Computed values

crystal  space group  system  theory  remark  maximum zone-center phonon frequency (no LO-TO splitting) [cm-1]  lab value
Heusler HfPd2Sn  Fm-3m, cubic  +1.6% biaxial strain parallel to (001)  DFT-HSE06  without LO-TO splitting  154  -
HfCo4Pt  F-43m, cubic  -  DFT-r2SCAN  without LO-TO splitting  269  -
BiAsSe3  R3m, rhombohedral  at a pressure of 2 GPa  BLYP+D3(BJ)  without LO-TO splitting  222  -
AgBC4N4  P-43m, cubic  -2% uniaxial deformation along [001]  DFT-PBEsol  without LO-TO splitting  2270  -
Fr2CuCl5  P4/mmm, tetragonal  -  DFT-HSE06  without LO-TO splitting  299  -
ZnSc2ZrN4  I-4, tetragonal  -  DFT-HSE06  without LO-TO splitting  705  -
Ag2CO3  P21/m  +2.25% shear strain between [001] and [010]  DFT-r2SCAN  without LO-TO splitting  1516  -
FeBi2  I4/mcm  -  HISS  doubtful; without LO-TO splitting  135  -
YMoPb  P4/nmm, tetragonal  in the YMoGe lattice  SevenNet-l3i5 (machine-learned potential)  without LO-TO splitting  218  -
MgHg2ZnS4  R3m, rhombohedral  -  DFT-r2SCAN  without LO-TO splitting  371  -
IrAgCu3  Cm, monoclinic  +3.6% (001) biaxial strain, out-of-plane dimension fixed  DFT-PBEsol  without LO-TO splitting  225  -
CuIn4Sb4S  R3m, rhombohedral  in the CdIn4Sb4S lattice  PET-OMat-S (machine-learned potential)  without LO-TO splitting  268  -
wurtzite BP  P63mc  -1.6% uniaxial strain along [0001]  DFT-PBEsol  without LO-TO splitting  820  unstrained BP (zinc blende, F-43m): highest zone-centre phonon 794 cm⁻¹ (300 K, Raman scattering)
In3Ga3P4As2  P3m1  -  DFT-PBEsol  without LO-TO splitting  366  -
cubic Mn2RuSn  F-43m, cubic  -1.5% (111) biaxial strain, out-of-plane dimension fixed  DFT-PBEsol  doubtful; without LO-TO splitting  262  -
MgHg2ZnSe4  R3m, rhombohedral  in the MgHg2ZnS4 lattice  HISS  without LO-TO splitting  365  -
Ga2Al2BAs5  R3m, rhombohedral  +0.5% biaxial strain parallel to (10-10)  DFT-r2SCAN  without LO-TO splitting  635  -
ordered GaP0.8Sb0.2  R3m, rhombohedral  -  DFT-PBEsol  without LO-TO splitting  367  -
coesite (SiO2)  C2/c  +2.4% biaxial strain in the (100) plane, other dimensions held  DFT-r2SCAN  without LO-TO splitting  1166  unstrained SiO2 (P42/mnm): highest zone-centre phonon 966.2 cm⁻¹ (Raman)
Hf2CrPd  Fm-3m  -  DFT-HSE06  without LO-TO splitting  217  -
Ni3Pb  P63/mmc, hexagonal  -  DFT-r2SCAN  without LO-TO splitting  246  -
SrCa5S6  C2/m, monoclinic  -  PET-OMat-S (machine-learned potential)  without LO-TO splitting  261  -
ZrCdIn2  P4/mmm  -  MACE-MPA-0 (machine-learned potential)  without LO-TO splitting  166  -
KF  Fm-3m, cubic  -1.6% biaxial strain parallel to (111)  DFT-r2SCAN  without LO-TO splitting  208  unstrained KF (Fm-3m): highest zone-centre phonon 185.8 cm⁻¹
Mo2TiSi3  Amm2, orthorhombic  +0.75% uniaxial deformation along [010]  MACE-MPA-0 (machine-learned potential)  without LO-TO splitting  359  -
In2SnBi2  C2/m, monoclinic  +1% (100) biaxial strain, out-of-plane dimension fixed  PET-MAD-S 1.6 (machine-learned potential)  doubtful: it relaxed to a cell whose proportions differ from the given one's by over 8%; without LO-TO splitting  137  -
CaHfSi2O7  C2  -  DFT-PBEsol  without LO-TO splitting  1011  -
GeAsSe  Pnna, orthorhombic  +1.5% biaxial strain parallel to (001)  rVV10  without LO-TO splitting  288  -
InS  Pnnm, orthorhombic  -4.5% biaxial strain parallel to (010)  DFT-PBEsol  doubtful: it relaxed to a cell whose proportions differ from the given one's by over 8%; without LO-TO splitting  303  unstrained InS (Pnnm): highest zone-centre phonon 317.6 cm⁻¹ (single crystal, 300 K, Raman scattering)
CdPdAu6  I4/mmm  -  PET-OMat-S (machine-learned potential)  without LO-TO splitting  146  -
KNaSrSn  F-43m, cubic  -  PET-OMat-S (machine-learned potential)  without LO-TO splitting  136  -
Ta2Ti3CN4  P-6m2, hexagonal  -  PET-OMat-S (machine-learned potential)  without LO-TO splitting  677  -